Task: estimate the PBE+D3(BJ) result for a neutral vacancy on the S sublattice (next to 3 Mo) in TaMoS₄ [P6̄m2] (24-atom cell, from the pure elements).
Answer: E_form 3.56 eV

Q: What does PBE give for ZrTiS₄ [P2₁2₁2]?
A: The shear modulus (VRH average) is 37.45 GPa and the E_Hill is 91.26 GPa.

Q: What does PBEsol give for AuAlGa [F-43m]?
A: The a-axis length is 6.016 Å, the crystal density is 8.957 g/cm³, the average nearest-neighbour interatomic distance is 2.605 Å and the min. internuclear distance is 2.605 Å.

Q: What does optB88-vdW give for MoSeTe [Pm] (remark: doubtful: it includes the strain energy of another functional's geometry)?
A: The enthalpy of formation is -0.31 eV/atom.

Q: What does RPBE give for the AlIn₅As₆ (010) surface [Cm] (12.7 Å film)?
A: The EA is 3.90 eV.

Task: estimate the r2SCAN result for Mn substituting for Cr in LaCrGe3 [P63/mmc] (25% Mn).
Answer: electronic density of states near the Fermi level (within about 0.4 eV) 0.363 states/eV per atom, spin polarization near E_F 17.90 %, total spin magnetic moment of the cell 9.834 μB and largest single-site spin moment (m_max) 3.420 μB

Q: What does r²SCAN+rVV10 give for SnPbGe2Se4 [Pm] (remark: doubtful: the cell and its end members may not have kept one structure)?
A: The enthalpy of mixing ΔH_mix from the Pmn21 end members SnGeSe₂ and PbGeSe₂ is -6.481 meV/atom.

Q: What does PW91 give for the (001) surface of Ta2Mo [Fmmm] (6.8 Å film)?
A: The electronic density of states near the Fermi level (within about 0.2 eV) is 1.177 states/eV per atom.

Task: estimate the PBE result for B2CSe [R3m].
Answer: a-axis length 2.965 Å and c-axis length 19.86 Å

Q: What does PBEsol give for a slab model of the (101) surface of Ta₂Si (about 10 Å thick, with Ni for the outermost Si)?
A: The average nearest-neighbour interatomic distance is 2.539 Å, the thickness t measured between outermost atomic centres is 8.095 Å and the minimum distance d_min from a substitution site to any atom in the rest of the slab is 2.412 Å.

Q: What does PBEsol give for NaAg3Ta2Sb2O12 [R3]?
A: The hole effective mass (harmonic mean over directions) is 2.403 m₀.

Q: What does r2SCAN give for half-Heusler YNiSb?
A: The mean atomic volume is 21.1 Å^3/atom.
In the lab, it shows a volume of 20.96 Å³/atom (diffraction).